{"formula": "wurtzite boron phosphide", "case": "(10-10) face, 13.8 Å film", "xc": "GGA-PBE", "electron affinity [eV]": 4.46}
{"formula": "orthorhombic indium gallium aluminum antimonide InGaAlSb₃", "sg": "Imm2", "case": "(010) face, 6.7 Å film", "xc": "GGA-PBEsol", "remark": "doubtful", "work function [eV]": 4.66}
{"formula": "trigonal ordered Cd₀.₅Zn₀.₅Te", "sg": "P3m1", "case": "indium substituting for cadmium (site 2 of 3), 16.7% In", "xc": "RPBE", "calculated widest gap near the Fermi level [eV]": 0.294, "calculated gap between filled and empty levels [eV]": 0.000}
{"formula": "WMoSi4", "sg": "Imma", "case": "Ge substituting for Si (next to 3 Mo, 5 Si and 2 W), 1 in 24", "xc": "PET-OMat-S (machine-learned potential)", "substitution energy [eV]": 0.73}
{"formula": "monoclinic In₃GaTe₂SeS", "sg": "Cm", "xc": "r2SCAN+D3(BJ)", "density [g/cm³]": 5.277, "mean distance to the nearest neighbour [Å]": 2.628, "lattice constant a [Å]": 17.24, "lattice constant b [Å]": 4.072, "lattice constant c [Å]": 7.066, "β of the conventional cell [°]": 98.06}
{"formula": "tetragonal NbS₂ (niobium disulfide)", "sg": "I4₁/amd", "case": "(001) face, 11.9 Å film", "xc": "RPBE", "remark": "doubtful: it includes the strain energy of another functional's geometry", "surface energy [J/m2]": 0.22}
{"formula": "Ga2NAs", "sg": "R3m", "case": "(11-20) surface, 5.4 Å film", "xc": "GGA-PBE", "electron affinity [eV]": 4.46}
{"formula": "HfZrS3Se", "case": "sheet", "xc": "r2SCAN meta-GGA", "electron affinity [eV]": 5.13}
{"formula": "hexagonal LiNbO₂ (lithium niobite)", "sg": "P6₃/mmc", "case": "(11-20) face, 5.8 Å film", "xc": "GGA-PBE", "ionization potential [eV]": 2.92}
{"formula": "rhombohedral MnS (manganese sulfide)", "sg": "R-3m", "xc": "GGA-PBE", "lattice constant a [Å]": 3.640, "lattice constant c [Å]": 8.824}
{"formula": "monoclinic B₂NAs", "sg": "C2/m", "case": "(010) face, 5.2 Å film", "xc": "r2SCAN+rVV10", "electron affinity [eV]": 5.09}
{"formula": "bridgmanite (magnesium metasilicate)", "sg": "Pnma", "case": "neutral silicon vacancy defect, 40-atom cell, from the pure elements", "xc": "DFT-LDA", "formation energy [eV]": 14.68}
{"formula": "orthorhombic ruthenium vanadium oxide RuVO₄", "sg": "Cmmm", "xc": "AM05", "density of states within about 0.2 eV of the Fermi level [states/eV per atom]": 0.572}
{"formula": "cubic AlN (aluminum nitride)", "sg": "F-43m", "case": "germanium substituting for nitrogen, 1 in 16", "xc": "r2SCAN meta-GGA", "lattice constant a [Å]": 4.449, "mean distance from the doped site to its 4 nearest neighbours [Å]": 2.261, "change in volume per atom [%]": 5.729}
{"formula": "cubic Sc-Ni compound ScNi₂", "sg": "Fd-3m", "case": "tantalum substituting for scandium, 1 in 8", "xc": "GGA-PBE", "density of states within about 0.4 eV of the Fermi level [states/eV per atom]": 0.867}
{"formula": "trigonal Si₄GeC₃", "sg": "P3m1", "xc": "r2SCAN meta-GGA", "remark": "doubtful: it includes the strain energy of another functional's geometry", "formation energy [eV/atom]": 0.03}
{"formula": "cubic ordered Zn₀.₂₅Cd₀.₇₅Te", "sg": "P-43m", "xc": "DFT-LDA", "calculated widest gap near the Fermi level [eV]": 0.737, "calculated gap between filled and empty levels [eV]": 0.737}
{"formula": "Co3O4", "sg": "Fd-3m", "case": "neutral N interstitial, 28-atom cell, Co-rich", "xc": "GGA-PBE", "formation energy [eV]": 3.69}
{"formula": "tetragonal NaH (sodium hydride)", "sg": "I4/mmm", "case": "under +1% of biaxial strain in the (001) plane", "xc": "GGA-PBEsol", "calculated widest gap near the Fermi level [eV]": 3.536, "calculated gap between filled and empty levels [eV]": 3.536}
{"formula": "ZrTiO4", "sg": "I-4m2", "xc": "MACE-MPA-0 (machine-learned potential)", "formation energy [eV/atom]": -3.33, "experiment": "ZrTiO4 (alloy, Pbcn): formation enthalpy -2024 kJ/mol (298.15 K, oxide-melt solution calorimetry)"}
{"formula": "body-centered cubic tungsten", "xc": "EAM (force field)", "bulk modulus [GPa]": 308, "experiment": "bulk modulus 300 GPa (single crystal, from single-crystal elastic constants)"}
{"formula": "Sn5Si3", "sg": "P-43m", "xc": "r2SCAN meta-GGA", "bulk modulus [GPa]": 57}
{"formula": "cubic BaSrMgTeO₆", "sg": "F-43m", "case": "neutral magnesium self-interstitial, 40-atom cell", "xc": "GGA-PBEsol", "largest shift of a host atom [Å]": 0.959}
{"formula": "wurtzite CdSe", "sg": "P63mc", "case": "(10-10) surface, 18.6 Å film", "xc": "PBE+D3(BJ)", "ionization potential [eV]": 5.74, "experiment": "CdSe (P63mc): ionisation energy 6.65 eV"}
{"formula": "monoclinic YLuTaNbO₈", "sg": "P2", "xc": "GGA-PBE", "hole mass (harmonic mean over directions) [m_e]": 1.890, "energy of mixing from Lu2TaNbO8 and Y2TaNbO8 in the P2 structure [meV/atom]": 0.460}
{"formula": "cubic Te (tellurium)", "sg": "Pm-3m", "case": "(001) face, 9.6 Å film", "xc": "r2SCAN meta-GGA", "remark": "doubtful", "density of states within about 0.2 eV of the Fermi level [states/eV per atom]": 0.618}
{"formula": "Ag-Cu compound Ag₂Cu", "case": "thin (0001)-oriented layer, about 13 Å thick ({111} on the underlying cubic axes), with Au for the outermost Ag", "xc": "DFT-LDA", "remark": "doubtful: the k-mesh, or the interpolation on it, may be too coarse", "work function [eV]": 5.21}
{"formula": "orthorhombic In₂AlP₂Sb", "sg": "Imm2", "case": "(010) face, 6.3 Å film", "xc": "PW91", "remark": "doubtful: it includes the strain energy of another functional's geometry", "surface energy [J/m2]": 0.60}
{"formula": "monoclinic Hf₃S₂Se₂Te₂", "sg": "C2", "xc": "PET-OMat-S (machine-learned potential)", "remark": "doubtful: it includes the strain energy of another functional's geometry", "formation energy [eV/atom]": -1.24}
{"formula": "monoclinic ordered WSe₁.₅Te₀.₅", "sg": "C2/m", "case": "atomically thin sheet, 1 layer", "xc": "vdW-DF-cx", "remark": "doubtful", "ionization potential [eV]": 5.37}
{"formula": "tetragonal scandium indium nitride Sc₂InN₃", "sg": "I4/mmm", "xc": "GGA-PBE", "shear modulus (Hill average) [GPa]": 122.1, "Young's modulus (Hill average) [GPa]": 299.8, "elastic constant C11 [GPa]": 373.1, "elastic constant C12 [GPa]": 68.41, "elastic constant C13 [GPa]": 117.1, "elastic constant C33 [GPa]": 298.2}
{"formula": "monoclinic GaNbO₄ (gallium niobate)", "sg": "C2/m", "case": "(100) face, 11.9 Å film", "xc": "HSE06@PBE", "calculated smallest direct gap [eV]": 5.441}